Computed values

1. CdS (cadmium sulphide) in P6<sub>3</sub>/mmc, (11-20) surface plane, thickness t = 11.5 Å: GGA-PBEsol ionization potential (IP) 6.2 eV; vs experiment: CdS (phase not stated): ionisation energy 7.26 eV (photothreshold)
2. molybdenum(VI) oxide-II in P2<sub>1</sub>/m, ultrathin sheet, 3 ML: GGA-PBEsol ionization potential (IP) 8.5 eV; vs experiment: MoO3 (Pnma): ionisation energy 9.5 eV
3. ordered Sn<sub>0.25</sub>Si<sub>0.75</sub> in Fmm2, (010) surface plane, H-terminated 14.4 Å slab: GGA-PBEsol ionization potential (IP) 4.3 eV
4. MgSiO<sub>3</sub> (magnesium metasilicate) in C2/m, (100) surface plane, thickness t = 18.8 Å: HSE06@PBE ionization potential (IP) 9.1 eV
5. 1T-tin(IV) selenide in P-3m1, ultrathin sheet, 3 ML: PBE+D3 ionization potential (IP) 6.0 eV
6. wurtzite zinc telluride in P6<sub>3</sub>mc, (10-10) surface plane, thickness t = 11.1 Å: GGA-PBEsol ionization potential (IP) 5.2 eV; vs experiment: ZnTe (phase not stated): ionisation energy 5.76 eV (photothreshold)
7. gallium aluminum arsenide (GaAl<sub>2</sub>As<sub>3</sub>) in P3m1, (11-20) surface plane, thickness t = 6.0 Å: optB88-vdW ionization potential (IP) 5.3 eV
8. InTaO4, (001) film, about 8 Å thick, with Se for the outermost O: GGA-PBE ionization potential (IP) 5.8 eV
9. potassium tetrachloroaurate(100) surface in No. 140, 3.5 Å slab: DFT-LDA ionization potential (IP) 7.1 eV
10. HfSn<sub>2</sub>S<sub>4</sub>Se<sub>2</sub>, neutral vacancy on the Sn sublattice (VSn) (next to 3 S and 3 Se) in a sheet, 27-atom supercell: HSE06 hybrid DFT (remark: doubtful) ionization potential (IP) 6.5 eV
11. KNaSe in F-43m, (110) surface, 5.2 Å film: PBE+D3(BJ) ionization potential (IP) 3.3 eV
12. Sb4S3Se3 in P2/m, sheet, 1 layer: PBE+D3 ionization potential (IP) 5.5 eV
13. ordered Hf<sub>0.75</sub>Ti<sub>0.25</sub>S<sub>2</sub> in P-3m1, ultrathin sheet, 3 ML: PBE+D3(BJ) ionization potential (IP) 6.2 eV
14. ordered GaTe<sub>0.5</sub>Se<sub>0.5</sub> in R3m, ultrathin sheet, 3 ML: r²SCAN+D3(BJ) (remark: doubtful) ionization potential (IP) 4.7 eV
15. In2SeS, sheet: GGA-PBEsol (remark: doubtful) ionization potential (IP) 6.3 eV
16. GeS (germanium monosulfide), ultrathin sheet: GGA-PBEsol ionization potential (IP) 4.5 eV
17. LiInAsCl in R3m, (11-20) surface plane, thickness t = 4.2 Å: GGA-PBEsol ionization potential (IP) 5.4 eV
18. BiInSb<sub>2</sub>Te<sub>6</sub> in Cm, ultrathin sheet, 2 ML: PBE+D3 (remark: doubtful) ionization potential (IP) 4.4 eV
19. indium gallium aluminum phosphide (InGaAlP<sub>3</sub>) in P3m1, (11-20) surface plane, thickness t = 7.9 Å: HSE06@PBE ionization potential (IP) 5.9 eV
20. scandium aluminum indium nitride (Sc<sub>4</sub>AlInN<sub>6</sub>) in C2/m, (010) surface plane, thickness t = 9.4 Å: r2SCAN meta-GGA ionization potential (IP) 3.6 eV
21. HgZnS2 in R3m, (11-20) surface, 6.0 Å film: PBE+D3(BJ) ionization potential (IP) 5.9 eV
22. WMoS<sub>2</sub>Se<sub>2</sub> in Pm, ultrathin sheet, 3 ML: DFT-LDA ionization potential (IP) 5.3 eV
23. Ga2SeS in R3m, sheet, 1 layer: optB88-vdW (remark: doubtful) ionization potential (IP) 6.5 eV
24. 3R-molybdenum disulphide in R3m, ultrathin sheet, 4 ML: r²SCAN+D3(BJ) (remark: doubtful) ionization potential (IP) 5.4 eV; vs experiment: MoS2 (2H monolayer, P63/mmc): ionisation energy 6.02 eV (monolayer, UPS)